{"formula": "Sr-Au-Bi compound Sr2AuBi", "case": "(110)-oriented film, roughly 8 Å in thickness, outermost Bi sites occupied by Sb", "xc": "HSE", "calculated E_g (direct) [eV]": 0.443}
{"formula": "strontium trisulfide", "case": "(100)-oriented film, roughly 13 Å in thickness, outermost S sites occupied by O", "xc": "GGA-PBEsol", "remark": "doubtful: the cells may differ in a second way, such as a distortion that only some of them made, so their differences needn't come from the stated change", "calculated E_g (direct) [eV]": 1.783}
{"formula": "Li2TlCl3", "sg": "Immm", "case": "(010) surface, 7.7 Å film", "xc": "HISS", "calculated E_g (direct) [eV]": 4.806}
{"formula": "MgPbBr4", "sg": "P2/m", "case": "sheet, 1 layer", "xc": "HSE06+D3", "calculated E_g (direct) [eV]": 4.637, "reciprocal of the direction-averaged inverse hole effective mass [m₀]": 0.809}
{"formula": "BaLaNO(11-20) surface", "sg": "R3m, no. 160", "case": "11.3 Å thick layer", "xc": "HISS", "calculated E_g (direct) [eV]": 1.911}
{"formula": "BaZrO3", "sg": "R-3c", "case": "(11-20) surface, 8.9 Å film", "xc": "HSE", "calculated E_g (direct) [eV]": 5.128, "experiment": "bulk BaZrO3 (cubic perovskite, Pm-3m): smallest direct gap 4.89 eV (UV-visible transmittance)"}
{"formula": "Ca2SnTe3", "sg": "P-3m1", "xc": "HISS", "calculated E_g (direct) [eV]": 1.973}
{"formula": "Ba2HfOS3", "sg": "Immm", "xc": "HSE", "calculated E_g (direct) [eV]": 2.619}